[vdW-DF-cx] LiBaBi [P63/mmc], (11-20) surface, 12.4 Å film: electron affinity = 2.60 eV
[HSE06 hybrid DFT] (001)-oriented ScSeS surface [C2/m, #12], t_film = 20.2 Å: electron affinity = 4.17 eV
[optPBE-vdW] MgZn3Te4, thin (11-20)-oriented layer, thickness of about 11 Å, with substitution of the outermost Te by Se: electron affinity = 3.57 eV
[r2SCAN meta-GGA] (11-20)-oriented Al3BN2P2 surface [P3m1, #156], t_film = 6.6 Å: electron affinity = 3.32 eV
[DFT-LDA] GaBr2, thin (001)-oriented layer, thickness: approx. 10 Å: electron affinity = 4.07 eV
[PBEsol+SOC] Th2S2SeH2, substitutional As impurity at the Se site (AsSe) in a sheet, site fraction 1/4: electron affinity = 6.70 eV
[SOGGA] (11-20)-oriented CsYCdBr6 surface [P312, #149], t_film = 3.6 Å: electron affinity = 2.83 eV
[HSE12] (001)-oriented VOF surface [P41212, #92], t_film = 6.1 Å (remark: doubtful: this k-mesh is coarse for a metal): electron affinity = 2.88 eV
[HSE06 hybrid DFT] Cu2AlBS4 [I-4], (100) surface, 7.6 Å film: electron affinity = 4.08 eV
[DFT (PBEsol)] (10-10)-oriented Sc2S3 surface [R-3c, #167], t_film = 5.5 Å: electron affinity = 4.90 eV
[HSE06 hybrid DFT] (110)-oriented BeHgS2 surface [I-42d, #122], t_film = 7.7 Å: electron affinity = 3.62 eV
[rVV10] Hf2TiS5Se [Cm, #8], two-dimensional crystal, 3-layer-thick film: electron affinity = 5.66 eV
[HLE17] (110)-oriented Cs2NaScH6 surface [Fm-3m, #225], t_film = 9.4 Å: electron affinity = 2.98 eV
[DFT (PBEsol)] (100)-oriented CuInTe2 surface [Pmn21, #31], t_film = 8.8 Å: electron affinity = 4.15 eV
[GAM] Ga2TeS, two-dimensional crystal: electron affinity = 3.95 eV
[DFT (PBEsol)] (001)-oriented Rb2SrSnTe4 surface [I-42m, #121], t_film = 11.9 Å: electron affinity = 4.19 eV
[DFT (PBEsol)] K2MoO2S2 [C2/c], (001) surface, 8.2 Å film: electron affinity = 3.45 eV
[r2SCAN meta-GGA] TiSn2S6, sheet: electron affinity = 6.24 eV
[DFT-LDA] (010)-oriented Pb2FeBiO6 surface [C2/m, #12], t_film = 11.3 Å (remark: not the ground state): electron affinity = 5.08 eV
[DFT-LDA] (100)-oriented In4GaAs4Sb surface [I-4m2, #119], t_film = 6.5 Å: electron affinity = 4.69 eV
[PBEsol+U] (100)-oriented YCuO3 surface [Pnma, #62], t_film = 9.3 Å: electron affinity = 5.52 eV
[r2SCAN meta-GGA] KRhF6 [R-3m], (11-20) surface, 11.3 Å film (remark: doubtful: the smearing may have much effect on the result): electron affinity = 8.07 eV
[DFT-LDA] (001)-oriented CsO3 surface [P21/c, #14], t_film = 7.7 Å: electron affinity = 3.36 eV
[SCAN+rVV10] (11-20)-oriented B8 BaO surface, t_film = 11.2 Å: electron affinity = 0.72 eV; vs measured: BaO (Fm-3m): electron affinity = 0.57 eV (powder, quoted from Tsou and Hensley)
[DFT (PBEsol)] (11-20)-oriented CdSnO3 surface [R3c, #161], t_film = 11.1 Å: electron affinity = 5.84 eV
[HSE06 hybrid DFT] (11-20)-oriented InGa3BP5 surface [R3m, #160], t_film = 7.6 Å: electron affinity = 3.98 eV
[HISS] KPbF2Br [Cmcm], (100) surface, 5.9 Å film: electron affinity = 2.29 eV
[r2SCAN meta-GGA] (010)-oriented CsRbTlSb surface [Imm2, #44], t_film = 9.3 Å: electron affinity = 1.96 eV
[HSE06 hybrid DFT] (100)-oriented Cs2TeCl4Br2 surface [I4/mmm, #139], t_film = 7.5 Å: electron affinity = 3.38 eV
[r2SCAN meta-GGA] Mg2SeI2, two-dimensional crystal: electron affinity = 3.25 eV
[r2SCAN meta-GGA] (110)-oriented SrGeF6 surface [Fm-3m, #225], t_film = 8.9 Å: electron affinity = 2.57 eV
[sX-LDA] (010)-oriented Pb6S5Te surface [C2/m, #12], t_film = 12.8 Å: electron affinity = 3.47 eV